1. Cs2TeSe2 (111) surface in Cmc21: r2SCAN+rVV10 surface energy 0.27 J/m2
2. TiMoRu2 in Fm-3m: PBEsol energy of formation -0.16 eV/atom
3. Hf2Zr2Os2PdPtSb4 in R3m: r2SCAN with the gap of HSE06, with independent particles film's extinction coefficient k at 365 nm 2.70, film's refractive index n at 365 nm 4.04
4. LiMn3AsTe3 in R3m, double counting: fixed, bands: r2scan, kelvin: 600, wavelength: 5000: r2SCAN+DMFT at 600 K with no U on the anions and a fixed double counting paramagnet's gap in DMFT's optics 0.0 eV, reflectance at 5000 nm by DMFT 70 %, absorption coefficient at 5000 nm by DMFT 13.9 per μm, weight of the conductivity under 0.5 eV by DMFT, as a share of the bands' 52 %, solar absorptance of a flat surface by DMFT 63 %, daylight transmittance of a metal's 10 nm film by DMFT 50 %
5. B-type Dy2O3: r2SCAN+rVV10 volume 13.5 Å³/atom; vs experiment: Dy2O3 (Ia-3): volume = 15.01 Å³/atom (diffraction)
6. Al5Nb3O12 in P63/mmc: r2SCAN+rVV10 density 5.12 g/cm³, energy above competing phases 18 meV/atom, cohesive energy 6.73 eV/atom
7. MnFeF5 in C2/c: r2SCAN+U density 3.71 g/cm³, energy above competing phases 17 meV/atom
8. Li3NiIr5Zn (001) surface in Cm, spin polarisation off: PBEsol surface energy 1.97 J/m2